DFT results

Task: estimate the HSE06 result for a neutral missing selenium atom in a sheet of gallium selenide (GaSe) (32-atom cell) (remark: doubtful).
Answer: ionisation energy 5.89 eV

Task: estimate the HSE06@PBE result for a 2D sheet of β-gallium(II) sulfide (P6$_{3}$/mmc) (3 layers).
Answer: conduction band minimum below the vacuum level 3.70 eV

Task: estimate the GGA-PBEsol result for PdTeS (Pca2$_{1}$).
Answer: mass per unit volume 6.873 g/cm³, mean nearest-neighbour (NN) spacing 2.401 angstrom, unit-cell parameter a 6.010 angstrom, unit-cell parameter b 5.909 angstrom, c 7.240 angstrom and average distance from Te to its 3 nearest neighbors 2.560 angstrom

Q: What does GGA-PBEsol give for the (010) Zr$_{3}$MoC$_{4}$ surface (C2/m) (8.1 Å film)?
A: The density of states within about 0.2 eV of the Fermi energy is 0.338 states/eV per atom.

As measured, BiFeO3 (R3c) has an ordered moment of 3.8 μB (for Fe, approximate).
Task: estimate the AM05 result for rhombohedral BiFeO3 (R3c).
Answer: highest spin moment of any atom 3.635 μB

Task: estimate the PBE+D3 result for the (11$\bar{2}$0) ordered Sn$_{0.25}$Si$_{0.25}$Ge$_{0.5}$ surface (R3m) (8.2 Å film, hydrogen-capped).
Answer: calculated VBM–CBM gap 1.06 eV

Q: What does PET-MAD-S 1.6 (machine-learned potential) give for a neutral Mo vacancy in WMoSSe3 (P3m1) (24-atom cell, from the pure elements) (remark: doubtful: it includes the strain energy of another functional's geometry)?
A: The formation enthalpy is 4.82 eV.

In experiments on Ga0.25Al0.75N (alloy, wurtzite, P63mc), the band gap is 5.25 eV (film, 300 K, deep-UV photoluminescence).
Task: estimate the LDA result for cadmium incorporated on the aluminum sublattice (site 1 of 3) in ordered Ga$_{0.25}$Al$_{0.75}$N (Pm) (1 in 12).
Answer: calculated maximum gap around the Fermi energy 2.958 eV and calculated electronic gap between occupied and empty levels 0.000 eV

Q: What does LDA give for 3R-tantalum disulfide?
A: The density of states within about 0.2 eV of the Fermi energy is 0.745 states/eV per atom and the avg. Fermi velocity v$_{F}$ is 2.786 10⁵ m/s.

Task: estimate the r²SCAN result for a neutral O interstitial in CaRh2 (Fd-3m) (24-atom cell).
Answer: largest atomic shift in the host crystal 0.321 angstrom

Task: estimate the rSCAN result for Sc$_{3}$Ta$_{3}$AlGaN$_{2}$ (Amm2) (remark: doubtful: it includes the strain energy of another functional's geometry).
Answer: mixing energy relative to Sc$_{3}$Ta$_{3}$Al$_{2}$N$_{2}$ and Sc$_{3}$Ta$_{3}$Ga$_{2}$N$_{2}$ in the Amm2 structure 17.77 meV atom⁻¹

Q: What does PW91 give for hafnium incorporated on the titanium sublattice in TiNbSi$_{4}$ (F222) (1 in 6)?
A: The density of states within about 0.4 eV of the Fermi energy is 0.271 states/eV per atom.